Simulation summary

Task: estimate the GGA-PBEsol result for the point defect Vac_Al⁰ (site 1 of 3) in Ti₂PdAl₈ in P4/mmm, tetragonal (44-atom simulation cell).
Answer: average DOS within approximately ±0.4 eV of the Fermi level 0.481 states/eV per atom

Task: estimate the BEEF-vdW result for a neutral Ag interstitial in Ag7Cu2 in C2/m (36-atom cell).
Answer: average DOS within approximately ±0.4 eV of the Fermi level 0.248 states/eV per atom

Task: estimate the GGA-PBEsol result for a neutral O vacancy in Ti8C4NO3 in R-3m (32-atom cell).
Answer: average DOS within approximately ±0.4 eV of the Fermi level 0.369 states/eV per atom

Q: What does r2SCAN+D3(BJ) give for a neutral S vacancy (site 3 of 6) in Nb2Pt3S6Se4 in P3m1 (45-atom cell)?
A: The average DOS within approximately ±0.4 eV of the Fermi level is 0.352 states/eV per atom.

Q: What does GGA-PBEsol give for Mg₂Y in I4₁/amd, tetragonal?
A: The average DOS within approximately ±0.4 eV of the Fermi level is 1.003 states/eV per atom, the Hill-averaged shear modulus G_H is 16.64 GPa, the isotropic Young's modulus in the Voigt–Reuss–Hill (VRH) scheme is 43.78 GPa, the elastic tensor component C11 is 48.16 GPa, the elastic tensor component C12 is 41.75 GPa and the elastic tensor component C13 is 33.73 GPa.

Task: estimate the LDA result for Pd₇Ni in Fm-3m, cubic.
Answer: average DOS within approximately ±0.4 eV of the Fermi level 1.685 states/eV per atom, spin polarization ratio near the Fermi energy -22.93 % and largest single-site spin moment (m_max) 0.889 μ_B

Task: estimate the WC result for β-Ti₃Au in Pm-3n, cubic.
Answer: average DOS within approximately ±0.4 eV of the Fermi level 1.085 states/eV per atom

Task: estimate the r2SCAN+SOC result for the point defect In_Ag (4-fold site) in Sr₂Ag₃ZnAl₄ in C222, orthorhombic (site fraction 1/9).
Answer: average DOS within approximately ±0.4 eV of the Fermi level 0.421 states/eV per atom

Q: What does LDA give for the point defect Vac_Mn⁰ in LiCu₃MnSe₄ in P-43m, cubic (36-atom simulation cell)?
A: The average DOS within approximately ±0.4 eV of the Fermi level is 0.592 states/eV per atom, the spin polarization ratio near the Fermi energy is 38.11 %, the total spin moment per cell is 7.717 μ_B and the largest single-site spin moment (m_max) is 2.749 μ_B.

Q: What does HSE give for Sn substituting for As (6-fold site) in La2PtAs2 in P63/mmc (1 in 12)?
A: The average DOS within approximately ±0.4 eV of the Fermi level is 0.227 states/eV per atom.

Task: estimate the v2-sregTM result for L12 FePt₃ in Pm-3m, cubic (remark: not the ground state).
Answer: average DOS within approximately ±0.4 eV of the Fermi level 0.982 states/eV per atom, spin polarization ratio near the Fermi energy -37.12 % and largest single-site spin moment (m_max) 3.280 μ_B
In experiments on it, the ordered moment is 3.3 μB (for Fe, neutron diffraction).

Q: What does SCAN+rVV10 give for MnFeSi2 in P4/mmm (remark: doubtful: a missing or small moment may come from starting with too little spin, or none)?
A: The average DOS within approximately ±0.4 eV of the Fermi level is 0.707 states/eV per atom.

Q: What does r²SCAN give for B substituting for N in TaMoN in Cm (1 in 12)?
A: The average DOS within approximately ±0.4 eV of the Fermi level is 0.553 states/eV per atom.

Task: estimate the r²SCAN result for Th4Cu3AgAs4O4 in I-42m.
Answer: average DOS within approximately ±0.4 eV of the Fermi level 0.038 states/eV per atom and enthalpy of mixing ΔH_mix from the P4/nmm end members ThCuAsO and ThAgAsO 15.90 meV/atom

Task: estimate the optB88-vdW result for 6R-TaSe₂.
Answer: average DOS within approximately ±0.4 eV of the Fermi level 0.556 states/eV per atom

Task: estimate the GGA-PBEsol result for a neutral Ca-on-Ba antisite in BaCaN4 in C2 (24-atom cell).
Answer: average DOS within approximately ±0.4 eV of the Fermi level 0.464 states/eV per atom